| crystal | symmetry | system | functional | result | measured |
|---|---|---|---|---|---|
| cubic disodium sulfide | - | (001) plane strained biaxially by +2%, remaining dimensions unchanged | HSE06@PBE | calculated minimum direct band gap 3.327 eV | - |
| Na4Br3Cl | No. 221 | - | DFT (PBEsol) | polycrystalline transverse sound velocity 2.055 km/s; Debye temperature derived from elastic moduli 232.8 K | - |
| Na3ScIn2S6 | No. 12 | - | DFT (PBEsol) | ΔEf -1.18 eV per atom | - |
| zincblende gallium monoarsenide | - | uniaxial [110] strain of +1.2% | GFN1-xTB (tight binding) | atomic volume 24.2 Å³ per atom | unstrained GaAs (F-43m): volume 22.59 Å³/atom (diffraction) |
| SnGeO4 | No. 65 | - | DFT (PBE) | directionally averaged hole effective mass (harmonic mean) 1.379 m0 | - |
| TaNb2 | I4/mmm | on the lattice of TaMo2 | DFT (PBEsol) | mean density of states in a window of roughly ±0.2 eV centred on EF 1.215 states/eV per atom; average Fermi velocity 5.334 10⁵ m/s; Hill-averaged shear modulus GH 58.14 GPa; E_VRH 162.5 GPa; c11 372.6 GPa; c12 212.2 GPa | - |
| CdSnS2 | No. 160 | with the lattice vectors of CdZnS2 | DFT (PBEsol) | mean NN distance 2.551 Å; mean distance d_avg of the 4 nearest atoms from the Sn site 2.748 Å | - |
| β-lanthanum metal | - | (001) plane strained biaxially by +2%, remaining dimensions unchanged | r2SCAN meta-GGA | ab-plane ρ × λ 8.394 10⁻¹⁶ Ω m²; c-axis resistivity–mean free path product 8.403 10⁻¹⁶ Ω m²; mean in-plane stress σ∥ (positive = tensile) 0.860 GPa | - |
| α-magnesium dihydride | No. 136 | P = 7.5 GPa | LAK | atomic volume 8.9 Å³ per atom | MgH2 (P42/mnm) at ambient pressure: volume 10.27 Å³/atom (diffraction) |
| LaCo2B2 | I4/mmm | - | DFT (PBEsol) | atomic volume 12.8 Å³ per atom | - |
| InAl2N3 | No. 156 | - | PET-OMAD-S+D3(BJ) (machine-learned potential) | orientation-averaged phonon thermal conductivity at 300 K 84.48 W/m·K; κ_lat ⊥ c at 300 K 105.0 W/m·K; lattice thermal conductivity κL along c at 300 K 43.47 W/m·K; orientation-averaged phonon thermal conductivity at 300 K for isotopically pure material 84.98 W/m·K | - |
| rock-salt InN | Fm-3m | - | DFT-LDA | atomic volume 12.1 Å³ per atom | InN (P63mc): volume 15.39 Å³/atom (diffraction) |
| CaBe2P2 | P-3m1 | - | WC | calculated minimum direct band gap 1.377 eV | - |
| VP2 (vanadium diphosphide) | No. 191 | - | DFT (PBE) | mean density of states in a window of roughly ±0.2 eV centred on EF 0.886 states/eV per atom; average Fermi velocity 4.743 10⁵ m/s | - |
| antifluorite dirubidium selenide | No. 225 | - | DFT (PBE) | calculated Eg 1.74 eV | - |
| InGaN2 | No. 160 | uniaxial [0001] strain of +1.5% | DFT (PBEsol) | c44 58.46 GPa; ΔE vs. the undeformed cell 2.342 meV atom⁻¹; uniaxial stress σ (positive in tension) 4.115 GPa; Poisson's ratio (Hill) 0.296; longitudinal wave velocity of the polycrystalline aggregate 6.098 km/s; polycrystalline transverse sound velocity 3.285 km/s | - |